Computed values

compound  symmetry  case  method  result  experiment
AuInSe2  R-3m  -  DFT (LDA)  calculated band gap 0.00 eV  -
BePb4S5  R-3m  -  MACE-MPA-0 (machine-learned potential)  formation energy -0.39 eV per atom  -
Ba3CaS4  P4/mmm  -  SevenNet-l3i5 (machine-learned potential)  volume 31.5 Å³ per atom  -
PdPt2Ni4  C2/m  -  DFT-PBEsol  density of states within about 0.2 eV of the Fermi level 1.560 states/eV per atom; spin polarisation near the Fermi level -58.67 %; largest spin moment on one atom 0.745 μB  -
CmPd3  Pm-3m  ε_[110] = +1.5%, uniaxial  rVV10  magnetic moment 0.00 μB per atom  -
AgAl2AuO4  C2  -  r2SCAN+D3(BJ)  calculated band gap 1.84 eV  -
ScTaCoSi2  C2/m  +2% biaxial strain in the (010) plane  MACE-MPA-0 (machine-learned potential)  volume 15.1 Å³ per atom  -
C2Si5Sn3  Cm  ε_[010] = +2%, uniaxial  SevenNet-0 (machine-learned potential)  energy relative to the unstrained cell 2.088 meV/atom; uniaxial stress, positive in tension 1.665 GPa  -
Co3Cu5Pt4  P3m1  ε_[11-20] = +0.75%, uniaxial  DFT-PBEsol  lattice constant a 2.636 Å; lattice constant c 25.24 Å; density 13.87 g/cm³; mean distance to the nearest neighbour 2.518 Å; shortest distance from Co to its first shell of neighbours 2.381 Å; longest distance from Co to its first shell of neighbours 2.656 Å  -
GdHO  R-3m  (0001) biaxial strain, ε = -1.5%  MACE-MPA-0 (machine-learned potential)  volume 13.1 Å³ per atom  -
LiPbYb  P-6m2  -  DFT-r2SCAN  lattice constant a 4.885 Å; lattice constant c 10.72 Å; density 8.705 g/cm³; mean distance to the nearest neighbour 2.965 Å  a = 4.918, c = 10.921 Å (293 K, diffraction)
BaO6RhSe  P312  same cell size and shape as BaRhTeO6  DFT-r2SCAN  mean distance to the nearest neighbour 1.967 Å; mean distance from the Se site to its 6 nearest neighbours 1.849 Å  -